Simulation summary

| Formula | Space group | Method | Calculated band gap [eV] | experimental value |
|---|---|---|---|---|
| Ti6Rh5Zn | C2/m | DFT (r2SCAN) | 0.00 | - |
| Ba2Cu2Cd2S5 | C2/m | hybrid DFT (HSE06) | 2.19 | band gap 2.21 eV (UV-vis diffuse reflectance) |
| CaFeF4 | C2/c | hybrid DFT (HSE06) | 3.97 | - |
| MoSeS3Cl | P-1 | r2SCAN+rVV10 | 1.64 | - |
| MnCo3Si4 | R3 | hybrid DFT (HSE06) | 0.00 | - |
| K6WP4 | P63mc | hybrid DFT (HSE06) | 1.63 | - |
| C10H10N5O6V | P-1 | hybrid DFT (HSE06) | 3.99 | - |
| Li4BiCuO6 | C2 | hybrid DFT (HSE06) | 2.92 | - |